trigonal SnSeS (P3m1, No. 156); LDA (VWN); theoretical lowest direct band-gap energy E$_{dir}$ 0.897 eV
tetragonal LaGaO$_3$ (I4/mcm, No. 140), keeping the LaAlO$_3$ lattice; HSE06; theoretical lowest direct band-gap energy E$_{dir}$ 5.131 eV [expt.: unstrained LaGaO3 (orthorhombic perovskite, Pnma): band gap 4.4 eV]
rutile MgF2 (P42/mnm); PW91; theoretical lowest direct band-gap energy E$_{dir}$ 7.253 eV [expt.: band gap 12.0 eV]
rhombohedral BaTi$_2$SnO$_6$ (R32, No. 155), at 6 gigapascals; BLYP; theoretical lowest direct band-gap energy E$_{dir}$ 1.610 eV
rhombohedral Sr$_4$PtO$_6$ (R-3c, No. 167), +2% [1-100] uniaxial strain; HSE06@PBE; theoretical lowest direct band-gap energy E$_{dir}$ 3.942 eV
rhombohedral Ge$_2$BiSbTe$_5$ (R3m, No. 160); HSE06 (remark: doubtful: the step to a band edge, which was taken from another method's bands, may not hold here); theoretical lowest direct band-gap energy E$_{dir}$ 0.442 eV
tetragonal Sr$_2$SnTiO$_6$ (I4/m, No. 87); LDA; theoretical lowest direct band-gap energy E$_{dir}$ 3.044 eV
orthorhombic ZrO$_2$ (Pca2$_1$, No. 29), (001) biaxial strain, ε = +2%; HSE06@PBE; theoretical lowest direct band-gap energy E$_{dir}$ 6.066 eV [expt.: unstrained ZrO2 (monoclinic, P21/c): smallest direct gap 5.3 eV (electron energy loss spectroscopy)]
cubic In$_2$Si$_2$O$_7$ (Fd-3m, No. 227), at 6 gigapascals; HSE06@PBE; theoretical lowest direct band-gap energy E$_{dir}$ 4.420 eV
orthorhombic ScNbN$_2$O (Cmmm, No. 65), +2% [010] uniaxial strain; GW (G₀W₀@PBE); theoretical lowest direct band-gap energy E$_{dir}$ 2.676 eV
Al6N5P (Cm); PBE; theoretical lowest direct band-gap energy E$_{dir}$ 0.660 eV
cubic CdZnGa$_4$O$_8$ (F-43m, No. 216); LDA; theoretical lowest direct band-gap energy E$_{dir}$ 1.761 eV
tetragonal SrTiO$_3$ (P4mm, No. 99); HSE06; theoretical lowest direct band-gap energy E$_{dir}$ 3.763 eV [expt.: SrTiO3 (cubic perovskite, Pm-3m): smallest direct gap 3.77 eV (single crystal, 300 K, spectroscopic ellipsometry)]
rock-salt SrSe (Fm-3m, No. 225); GLLB-SC; theoretical lowest direct band-gap energy E$_{dir}$ 4.975 eV [expt.: smallest direct gap 4.47 eV (single crystal, optical spectra)]
monoclinic TaNbBi$_2$O$_{10}$ (Pm, No. 6), keeping the TaNbV$_2$O$_{10}$ lattice; HSE06; theoretical lowest direct band-gap energy E$_{dir}$ 2.413 eV
tetragonal ordered Ga$_{0.125}$Al$_{0.875}$As (P-4m2, No. 115), (001) biaxial strain, ε = +1%; HSE06; theoretical lowest direct band-gap energy E$_{dir}$ 1.994 eV
rhombohedral ordered Ga$_{0.5}$Al$_{1.5}$O$_3$ (R3, No. 146); GW (G₀W₀@PBE); theoretical lowest direct band-gap energy E$_{dir}$ 7.061 eV [expt.: Ga0.5Al1.5O3 (alloy, R-3c): band gap 7.88 eV (film, XPS energy-loss onset)]
hexagonal RbCa$_4$AsO$_3$ (P-6m2, No. 187), -1.6% [0001] uniaxial strain; r2SCAN; theoretical lowest direct band-gap energy E$_{dir}$ 2.014 eV
tetragonal Li$_2$Be$_2$CSe (P4mm, No. 99), keeping the Li$_2$Be$_2$CTe lattice; r2SCAN+D4; theoretical lowest direct band-gap energy E$_{dir}$ 1.813 eV
Cu2GaAlO4 (P-3m1); AM05; theoretical lowest direct band-gap energy E$_{dir}$ 2.049 eV
monoclinic YNbO$_4$ (P2/c, No. 13); HSE06@PBE; theoretical lowest direct band-gap energy E$_{dir}$ 5.741 eV [expt.: YNbO4 (monoclinic fergusonite, C2/c): band gap 4.55 eV (powder, UV-vis diffuse reflectance)]
trigonal WMoSe$_2$Te$_2$ (P3m1, No. 156); r2SCAN; theoretical lowest direct band-gap energy E$_{dir}$ 1.284 eV
GaInO3 (R3c); LDA; theoretical lowest direct band-gap energy E$_{dir}$ 1.437 eV [expt.: GaInO3 (β-Ga2O3 type, C2/m): band gap 3.3 eV (approximate)]
rhombohedral Ga$_4$Br$_7$ (R-3m, No. 166); HSE06@PBE; theoretical lowest direct band-gap energy E$_{dir}$ 2.914 eV